Q: What does r²SCAN+rVV10 give for GeSe3Si (P-31m)?
A: The average volume per atom is 23 Å³/atom.

Task: estimate the r2SCAN meta-GGA result for Bi2CPu2Sc2 (I4/mmm).
Answer: average volume per atom 25 Å³/atom

Task: estimate the r²SCAN+rVV10 result for C20H24N2O6 (P-1).
Answer: average volume per atom 9 Å³/atom

Task: estimate the r²SCAN+rVV10 result for BaSe3Ti (C2/m).
Answer: average volume per atom 26 Å³/atom

Task: estimate the r2SCAN meta-GGA result for Mg5Pt10Si16 (F-43m).
Answer: average volume per atom 16 Å³/atom
In experiments on it, the volume is 16.01 Å³/atom (diffraction).

Task: estimate the r2SCAN meta-GGA result for MoPd3Ti4 (P4/mmm).
Answer: average volume per atom 16 Å³/atom

Q: What does r²SCAN+rVV10 give for C4H4Br2O2 (Pbca)?
A: The average volume per atom is 13 Å³/atom.
In the lab, it shows a volume of 13.82 Å³/atom (298 K, diffraction).

Q: What does r²SCAN+rVV10 give for K4ScNp3Se8 (R-3m)?
A: The average volume per atom is 29 Å³/atom.

Q: What does r²SCAN+rVV10 give for C5H7N3O2 (P-1)?
A: The average volume per atom is 9 Å³/atom.
When it is measured, the volume is 9.54 Å³/atom (293 K, diffraction).

Task: estimate the r2SCAN meta-GGA result for AsNi5 (C2/m).
Answer: average volume per atom 11 Å³/atom

Task: estimate the r2SCAN meta-GGA result for RhV6W (Cmmm).
Answer: average volume per atom 14 Å³/atom

Q: What does r2SCAN meta-GGA give for Ga2MgNi3 (P63/mmc)?
A: The average volume per atom is 13 Å³/atom.

Task: estimate the r2SCAN meta-GGA result for Pt4Cu3Sn (I4/mmm).
Answer: average volume per atom 14 Å³/atom

Task: estimate the r2SCAN meta-GGA result for ZrFeP (P-62m).
Answer: average volume per atom 14 Å³/atom

Task: estimate the r²SCAN+U result for MnO4Pt (I41md).
Answer: average volume per atom 10 Å³/atom

Task: estimate the r²SCAN+rVV10 result for CsI6LaLi2 (R-3).
Answer: average volume per atom 46 Å³/atom

Task: estimate the r2SCAN meta-GGA result for Cr6MnFe (P4/mmm).
Answer: average volume per atom 13 Å³/atom

Q: What does r2SCAN meta-GGA give for Ce4NiOS6 (P63mc)?
A: The average volume per atom is 21 Å³/atom.

Q: What does r²SCAN+rVV10 give for Cs2NaS4Sb (Fddd)?
A: The average volume per atom is 34 Å³/atom.

Q: What does r2SCAN meta-GGA give for CaCuSe3Tm (Cmcm)?
A: The average volume per atom is 23 Å³/atom.

Q: What does r²SCAN+U give for FMnO (Imma)?
A: The average volume per atom is 12 Å³/atom.

Q: What does r2SCAN meta-GGA give for Cr2Ni9Zn (P4/mmm)?
A: The average volume per atom is 11 Å³/atom.

Q: What does r2SCAN meta-GGA give for AlNiTa4 (P4/mcc)?
A: The average volume per atom is 16 Å³/atom.

Q: What does r2SCAN meta-GGA give for Li14O14Pb3Rb2 (Immm)?
A: The average volume per atom is 11 Å³/atom.

Q: What does r2SCAN meta-GGA give for Sc2NiZn (P4/mmm)?
A: The average volume per atom is 17 Å³/atom.

Q: What does r2SCAN meta-GGA give for AuCuMgZr (F-43m)?
A: The average volume per atom is 17 Å³/atom.

Task: estimate the r2SCAN meta-GGA result for CaCoGa4 (Pmma).
Answer: average volume per atom 17 Å³/atom

Q: What does r2SCAN meta-GGA give for Pd3RhSi4 (Pm)?
A: The average volume per atom is 14 Å³/atom.

Task: estimate the r2SCAN meta-GGA result for AgAuLaY (F-43m).
Answer: average volume per atom 25 Å³/atom

Q: What does r²SCAN+rVV10 give for C12H30N8O6Pt (P-1)?
A: The average volume per atom is 8 Å³/atom.

Task: estimate the r2SCAN meta-GGA result for Fe13Pr6Tl (I4/mcm).
Answer: average volume per atom 20 Å³/atom

Q: What does r2SCAN meta-GGA give for AlGe4Pd3Sr2 (P-4m2)?
A: The average volume per atom is 20 Å³/atom.